Cs4CrS4 [P-421c] was studied in PBE, where its calculated direct band gap equals 0.93 eV. Within HSE06, BaLuNbO₅ [Amm2, no. 38] is found to have a calculated direct band gap of 3.03 eV, a mass per unit volume of 6.89 g/cm^3 and an energy relative to competing phases of 164 meV atom⁻¹. YIr₃B₂ [P6/mmm, no. 191] was studied in PBE, where its mass per unit volume equals 14.03 g/cm^3, its energy relative to competing phases equals -32 meV atom⁻¹, its cohesive energy equals 7.13 eV atom⁻¹ and its D(EF) equals 0.33 per eV per atom. Lu2Sn3Ge [I41md] was studied in r²SCAN, where its magnetic moment per atom equals 0.00 Bohr magnetons per atom. Within r2SCAN+U, K₃Co₂O₅ [P1, no. 1] (remark: the magnetic order is undecided) is found to have a maximum local magnetic moment of 2.90 μ_B, a μ0M of 0.07 T and an energetic preference for ferromagnetism over the lowest-lying alternative ordering of -259 meV per magnetic atom. Within r²SCAN, Mn₃Ta₆O₁₁ [P3̄m1, no. 164] is found to have a formation energy from the elements of -2.37 eV atom⁻¹. Within PBEsol, MgTa₃C₄ [I4/mmm, no. 139] is found to have a magnetic moment per atom of 0.00 Bohr magnetons per atom. CsV₃Bi₄Te [P6/mmm, no. 191] was studied in the learned potential PET-OMATPES, at its own relaxed structure and not DFT's, where its relaxed volume (MLIP only) equals 30.63 Å^3/atom, its ΔEf (MLIP-only relaxation) equals -0.227 eV atom⁻¹ and its energy above hull after MLIP-only relaxation equals 46 meV atom⁻¹. Within r2SCANh, CaLu₂O₄ [Fd3̄m, no. 227] is found to have a V/N of 14.9 Å^3/atom. When CaLu2O4 (Pnma) is measured, the volume is 13.29 Å³/atom (diffraction). Within r²SCAN, Cs₃Pb₃Bi [P1̄, no. 2] is found to have a mass per unit volume of 5.70 g/cm^3 and a cohesive energy of 2.26 eV atom⁻¹. Ce₃Co₁₁B₄ [P6/mmm, no. 191] was studied in PBE, where its V/N equals 11.9 Å^3/atom. As measured, Ce3Co11B4 (P6/mmm) has a volume of 12.15 Å³/atom (diffraction). K₃CoF₆ [P1̄, no. 2] was studied in r2SCAN+U, where its formation energy from the elements equals -2.75 eV atom⁻¹. Within r²SCAN, ScCuAg [P4/nmm, no. 129] is found to have a magnetic moment per atom of 0.00 Bohr magnetons per atom. Within r2SCAN+rVV10, K₂PdBi₂ [Cmcm, no. 63] is found to have a mass per unit volume of 6.23 g/cm^3, a cohesive energy of 2.63 eV atom⁻¹ and a D(EF) of 0.503 per eV per atom. Within r2SCAN+U, KSrFe₂O₃F₃ [Pmma, no. 51] is found to have a formation energy from the elements of -2.64 eV atom⁻¹. CaThH₆ [P4/mmm, no. 123] was studied in r2SCANh, where its magnetic moment per atom equals 0.00 Bohr magnetons per atom.